DFT results

BaTe₂ (I4/mcm) by DFT-r2SCAN => volume per atom 40 Å³/atom
CdCr₂Te₄ (Fd3̄m) by DFT-r2SCAN => volume per atom 28 Å³/atom
IK₂Tl (R3̄m) by DFT-HSE06 => volume per atom 45 Å³/atom
Bi₃NaO₆ (C2/m) by rev-vdW-DF2 => volume per atom 18 Å³/atom
AcNbO₆Ra₂ (I4/m) by DFT-HSE06 => volume per atom 17 Å³/atom
Mn2AsCl (P-3m1) by r2SCAN+U+rVV10 => volume per atom 24 Å³/atom
Ir₃Li₃Mo (P3m1), without spin polarization by DFT-r2SCAN => volume per atom 14 Å³/atom
CaC2O5 (R-3c) by DFT-r2SCAN => volume per atom 10 Å³/atom
BiCl₃ (P2₁/c) by r2SCAN+D4 => volume per atom 30 Å³/atom; vs measured: BiCl3 (Pna21): volume 27.58 Å³/atom (diffraction)
BiCsF₇Lu (Imma) by DFT-r2SCAN => volume per atom 18 Å³/atom
Hf₃In₂OsPt₄ (P4/mmm) by DFT-r2SCAN => volume per atom 18 Å³/atom
BiKSn (P6₃mc) by DFT-r2SCAN => volume per atom 39 Å³/atom
MnFe (Pm-3m) by DFT-r2SCAN => volume per atom 13 Å³/atom
H₃O₅V₂ (C2/m) by r2SCAN+rVV10 => volume per atom 8 Å³/atom
K₂Mo₃S₆W₃ (P6̄) by DFT-r2SCAN => volume per atom 22 Å³/atom
Cu₂Ni₃O₅ (C2/c) by DFT-r2SCAN => volume per atom 9 Å³/atom
PbSeTe₃Zr₅ (P3m1) by DFT-r2SCAN => volume per atom 24 Å³/atom
F₄MgTl₂ (I4/mmm) by DFT-PBE => volume per atom 17 Å³/atom
Al₆CaNa₂ (P3̄m1) by DFT-r2SCAN => volume per atom 21 Å³/atom
CsMo₃O₉ (C2/m) by r2SCAN+U => volume per atom 16 Å³/atom; vs measured: volume 15.06 Å³/atom (diffraction)
α-PdBi2 (C2/m) by DFT-r2SCAN => volume per atom 26 Å³/atom; vs measured: volume 24.95 Å³/atom (diffraction)
BaS₃Ti (Cc) by r2SCAN+rVV10 => volume per atom 23 Å³/atom; vs measured: BaS3Ti (P63/mmc): volume 22.92 Å³/atom (diffraction)
CsNaTe (P4/nmm) by HSEsol => volume per atom 39 Å³/atom
Li₃PS₄ (I4̄2m) by DFT-r2SCAN => volume per atom 20 Å³/atom